First-principles data

r2SCAN run on TaSi2 (Fddd, no. 70) finished: density of electronic states g(E) within roughly 0.4 eV on either side of the Fermi level = 0.256 states/eV per atom
PBEsol run on YCu2 (Imma, no. 74) finished: density of electronic states g(E) within roughly 0.4 eV on either side of the Fermi level = 0.640 states/eV per atom
PBE run on Nb4InC3 (P63/mmc, no. 194) finished: density of electronic states g(E) within roughly 0.4 eV on either side of the Fermi level = 0.274 states/eV per atom
PBEsol run on MnCo3 (P4/mmm) finished: density of electronic states g(E) within roughly 0.4 eV on either side of the Fermi level = 1.184 states/eV per atom, spin polarisation near the Fermi level = -37.16 %, maximum local spin moment = 2.800 μB; vs experimental value: Co0.75Mn0.25 (alloy, Fm-3m): ordered moment 0.6 μB (for Co, average moment)